DFT results

Formula & Symmetry & Case & Functional & Remark & Result & observed \\
\hline
BaMn2As2 & I4/mmm & spins ferromagnetic & rSCAN & - & average DOS within approximately ±0.4 eV of the Fermi level 0.745 states/eV per atom; spin polarization near the Fermi level -2.00 %; max. atomic spin moment m$_{s}$ 3.345 μ_B & BaMn2As2 (ThCr2Si2 type, I4/mmm): ordered moment = 3.9 μB (for Mn) \\
HfSi$_{5}$C$_{6}$ & #6 & - & GFN1-xTB (tight binding) & without LO-TO splitting & highest-frequency Γ mode without LO–TO splitting 819 cm^-1 & - \\
AlGa$_{3}$PAs$_{3}$ & #6 & - & GFN1-xTB (tight binding) & - & cell volume per atom 23.0 Å³/atom & - \\
thallium indium phosphide TlInP$_{2}$ & #160 & (11$\bar{2}$0) in-plane biaxial strain of +2% & DFT (r2SCAN) & - & cell volume per atom 27.4 Å³/atom & - \\
Al$_{3}$P$_{2}$As & #156 & - & DFT (PBE) & - & lowest q = 0 optical phonon frequency ν$_{opt}$ (minus sign if imaginary) 78.65 cm^-1; average electronic part of the relative permittivity 8.567; isotropically averaged refractive index n(λ → ∞) 2.927; birefringence n$_{∥}$ − n$_{⊥}$ relative to the optic axis -0.002 & - \\
MgCdCl4 & - & sheet, +1% uniaxial strain in its plane, at right angles to a shortest lattice vector & DFT (r2SCAN) & - & calculated electronic band gap 5.02 eV & - \\
hafnium niobium sulfide Hf$_{3}$NbS$_{8}$ & #121 & - & DFT (PBEsol) & - & cell volume per atom 19.6 Å³/atom & - \\
Mn$_{2}$SbPb & #187 & (0001) in-plane biaxial strain of +1% & DFT (PBE) & - & out-of-plane strain ε$_{⊥}$ for the (0001) orientation -0.731 % & - \\